MACE-MPA-0 (machine-learned potential) predicts that CrPd2Zn6 (C2/m) has an average volume per atom of 15 A^3/atom.
PET-OMAD-S (machine-learned potential) gives Ti4Rh4AsP3 (P-43m) an average volume per atom of 16 A^3/atom.
r2SCAN gives LiMoPO (Pmma) an average volume per atom of 14 A^3/atom.
r2SCAN gives A-site-ordered spinel CuInCr4Se8 (spins parallel) an average volume per atom of 21 A^3/atom.
As measured, ZrTe (P-6m2) has a volume of 23.68 Å³/atom (diffraction). PBEsol gives ZrTe (P-6m2) an average volume per atom of 23 A^3/atom.
PBEsol predicts that Co5Ga3 (Cmmm) has an average volume per atom of 11 A^3/atom.
HSE06+D3(BJ) predicts that C10H6As4O4 (Fmmm) (-1.2% biaxial strain in the (001) plane) has an average volume per atom of 14 A^3/atom.
HSE06 predicts that Fe7Ir (P4/mmm) has an average volume per atom of 13 A^3/atom.
vdW-DF-C09 predicts that RbKSe5 (Cm) has an average volume per atom of 29 A^3/atom.
PBEsol predicts that Ta2Nb2CN (P3m1) has an average volume per atom of 14 A^3/atom.
HSE06 gives ScTiRuIn (P4mm) an average volume per atom of 18 A^3/atom.
r2SCAN+D3(BJ)-ATM gives InSiGe2C3N (Pm) an average volume per atom of 12 A^3/atom.
PBEsol gives CaIn2Te4 (I422) an average volume per atom of 32 A^3/atom.
rSCAN gives Ta2CN (P-3m1) an average volume per atom of 11 A^3/atom.
PBEsol predicts that ZrCr4Co (P4/mmm) (remark: doubtful) has an average volume per atom of 13 A^3/atom.
AM05 predicts that LiHg2AlSe4 (I-4) has an average volume per atom of 26 A^3/atom.